First-principles data

formula	symmetry	system	theory	remark	result	experimental value
CoCuIn	No. 156	-	r2SCAN meta-GGA	-	density of states within about 0.4 eV of the Fermi level 0.464 states/eV per atom; largest spin moment on one atom 1.819 μB	-
Ba2O6SnZr	No. 123	-	PBE+D3(BJ)-ATM	-	theoretical smallest direct gap 2.520 eV	BaZr0.5Sn0.5O3 (alloy, Pm-3m): band gap 4.2 eV (UV-vis diffuse reflectance at room temperature)
In3GaSe4	Cmmm	on the lattice of In3GaTe4	DFT (PBEsol)	-	lowest optical phonon at the zone centre (negative if imaginary) -68.81 cm⁻¹	-
InS	No. 12	-1% biaxial strain in the (001) plane	PBE+D3(BJ)	without LO-TO splitting	top optical phonon 294 cm⁻¹	unstrained InS (Pnnm): highest zone-centre phonon 317.6 cm⁻¹ (single crystal, 300 K, Raman scattering)